crystal	symmetry	case	functional	remark	result	measured
3C-CGe	-	-	PBE	-	⟨ε_∞⟩ 8.065; directionally averaged long-wavelength refractive index 2.840; birefringence Δn (n_e − n_o) 0.000	-
GaAlNAs	P3m1	(11-20) surface, 5.3 Å film	LDA	-	CBM depth below vacuum 4.3 eV	-
Ga2NP	P3m1	(11-20) surface, 7.1 Å film	PBE	-	IP 5.4 eV	-
hexagonal AlBaGe	P-6m2	V_Al[0], 24-atom cell	r2SCAN	-	average outward displacement of the defect's nearest neighbors -0.075 angstrom; maximum atomic displacement in the host lattice 0.155 angstrom	-
In2B3AlAs6	Cm	-	r2SCAN	doubtful	electron effective mass m* 0.31 m0	-
cubic INa	Fm-3m	Li_Na, 1 in 16	MACE-MPA-0 (machine-learned potential)	-	substitutional energy 0.2 eV	-
hexagonal CN2Nb3	P-6m2	V_Nb[0] (next to 3 C and 3 N), 24-atom cell, from the pure elements	r²SCAN+D3(BJ)	-	energy of formation 4.5 eV	-
trigonal C5Si3Ti2	P3m1	Ta_Ti (site 2 of 2), 1 in 6	PBE	-	calculated largest E_g near the Fermi energy 0.806 eV; calculated gap between the highest occupied and lowest unoccupied levels 0.000 eV	-
tetragonal AsCaFe2P	I4mm	(100)-oriented surface, 3.9 Å film	PET-OMat-S (machine-learned potential)	-	specific surface energy 1.2 J/m2	-
Br4Cr3O4V	-	nanosheet	PBE	doubtful	E_vac − E_F 5.2 eV	-
monoclinic MoS2Se2W	Pm	-	r²SCAN+D3(BJ)	-	length of lattice vector a 5.598 angstrom; b lattice parameter 3.234 angstrom; lattice constant c 12.72 angstrom; ∠(a, c) of the conventional cell 90.48 °	-
fcc Ni	-	-	revPBE	-	mean density of states in a window of roughly ±0.4 eV centred on E_F 1.470 states/eV per atom; spin polarisation near the Fermi level -67.93 %; maximum local spin moment 0.671 μB	ordered moment 0.6 μB (for Ni, reduced to saturation at 0 K)
Si3CO8	C2	neutral O vacancy (site 2 of 4), 24-atom cell	PBE	-	calculated largest E_g near the Fermi energy 5.685 eV; calculated gap between the highest occupied and lowest unoccupied levels 5.685 eV	-
tetragonal C2TaTi	P4/mmm	(110)-oriented surface, 11.0 Å film	PBE	-	mean density of states in a window of roughly ±0.2 eV centred on E_F 0.314 states/eV per atom	-
cubic Mg3Ru2	P4132	-	PBE	-	length of lattice vector a 6.951 angstrom; density 5.440 g/cc; mean nearest-neighbor separation 2.712 angstrom; shortest interatomic distance 2.553 angstrom	a = 6.935 Å (293 K, diffraction)
ReTi	-	(010)-cut slab, about 9 Å thick ({110} on the underlying cubic axes), with Hf for the outermost Ti	LDA	-	E_vac − E_F 4.7 eV	-
Ge2CO2	I-4m2	sheet, 2 layers	SCAN	-	CBM depth below vacuum 5.7 eV	-
tetragonal rutile O2V	-	-	r2SCAN	-	mean density of states in a window of roughly ±0.4 eV centred on E_F 0.447 states/eV per atom; spin polarisation near the Fermi level 99.21 %; maximum local spin moment 0.878 μB	-
orthorhombic O5Ta2	Pmmn	(010)-oriented surface, 6.5 Å film	HSE06@PBE	-	IP 6.8 eV	-
orthorhombic AlInN2	Pmc21	(010)-oriented surface, 17.4 Å film	HSE06@PBE	-	calculated bandgap energy 2.0 eV	Al0.5In0.5N (alloy, wurtzite, P63mc): optical gap 2.56 eV (film, sputtered on sapphire, degenerate n-type 10^20-10^21 cm-3, Burstein-Moss shifted)
Li2PdAl	F-43m	neutral Li-on-Pd antisite, 32-atom cell, from the pure elements	PBE	-	energy of formation 1.8 eV	-
B2 AlPd	Pm-3m	(110) surface, 4.3 Å film	PBE	-	mean density of states in a window of roughly ±0.2 eV centred on E_F 0.433 states/eV per atom	-
rhombohedral In2N5Sc3	R-3m	S_N (next to 3 In and 3 Sc), 20% S	PBEsol	-	calculated largest E_g near the Fermi energy 0.277 eV; calculated gap between the highest occupied and lowest unoccupied levels 0.000 eV	-
trigonal Cd3MgTe6Zn2	P31m	-	LDA	-	elastic Debye temperature θ_D 184.2 K	-
A-type O3Y2	-	-	PBEsol	-	cell volume per atom 13 A^3/atom	O3Y2 (Ia-3): volume 14.87 Å³/atom (diffraction)
orthorhombic HgSnTi2	Pmmm	-	PBEsol	-	cell volume per atom 18 A^3/atom	-
RuPt	C2/m	-	PBEsol	-	cell volume per atom 14 A^3/atom	-
cubic CoCu2	Fm-3m	(311)-oriented surface, 6.6 Å film	r2SCAN	-	mean density of states in a window of roughly ±0.2 eV centred on E_F 0.549 states/eV per atom; spin polarisation near the Fermi level -47.53 %; maximum local spin moment 1.918 μB	-
tetragonal SeTeZn2	P-4m2	-	r2SCAN	-	cell volume per atom 26 A^3/atom	-
hexagonal InSc2	P63/mmc	-	PBEsol	-	mean density of states in a window of roughly ±0.2 eV centred on E_F 1.375 states/eV per atom	-
monoclinic Bi2Sb2SeTe5	C2/m	-	HSE06@PBE	-	calculated direct gap E_g,dir 0.407 eV	-
orthorhombic S2Zr	Pnma	-	PBEsol	-	ΔH_f -1.5 eV/atom	S2Zr (P-3m1): formation enthalpy -138 kcal/mol (298 K)